IrS2 (Pnma) by PBE0 -> formation energy -0.6 eV per atom; vs expt.: formation enthalpy = -138 kJ/mol
RuIn3 (P42/mnm) by r2SCAN -> formation energy -0.2 eV per atom
C14 CaMg2 by rVV10 -> formation energy -0.1 eV per atom; vs expt.: formation enthalpy = -39.3 kJ/mol, or -0.136 eV/atom
Nb2CAs MAX phase (P63/mmc) by optB88-vdW -> formation energy -0.7 eV per atom
AlB2-type YB2 by PBE0 -> formation energy -0.6 eV per atom
cubic Cr23C6 (Fm-3m) by r2SCAN0 -> formation energy 0.2 eV per atom; vs expt.: formation enthalpy = -289.9 kJ/mol (298 K, adiabatic oxygen combustion calorimetry)
beta-PbO2 (P4_2/mnm) by r2SCANh -> formation energy -0.9 eV per atom; vs expt.: formation enthalpy = -277.4 kJ/mol (tetragonal, 298 K)
monoclinic GdCd4O(BO3)3 (Cm) by r2SCAN -> formation energy -2.2 eV per atom
tetragonal Mn2Sb (P4/nmm) by r2SCAN0 -> formation energy -0.2 eV per atom; vs expt.: formation enthalpy = -7.8 kcal/mol (298 K)
cubic Rb2SnBr6 by rVV10 -> formation energy -1.2 eV per atom
monoclinic KYbSiS4 (P2_1) by PBE+D3 -> formation energy -1.3 eV per atom
wolframite InTaO4 (P2/c) by PBE0 -> formation energy -2.5 eV per atom
rhombohedral K3B6O10Cl (R3m) by HSE06+D3 -> formation energy -2.5 eV per atom
demicheleite-(Cl) (BiSCl) (Pnma) by PBE (remark: it relaxed far from the starting structure) -> formation energy -0.7 eV per atom; vs expt.: formation enthalpy = -207.5 kJ/mol (powder, 298 K, decomposition pressure measurements)
monoclinic TaCl5 (C2/m) by optB86b-vdW -> formation energy -1.6 eV per atom; vs expt.: formation enthalpy = -205.05 kcal/mol (298 K, chlorination calorimetry)
tetragonal Na3MoO4Cl (P4/nmm) by HSEsol -> formation energy -2.1 eV per atom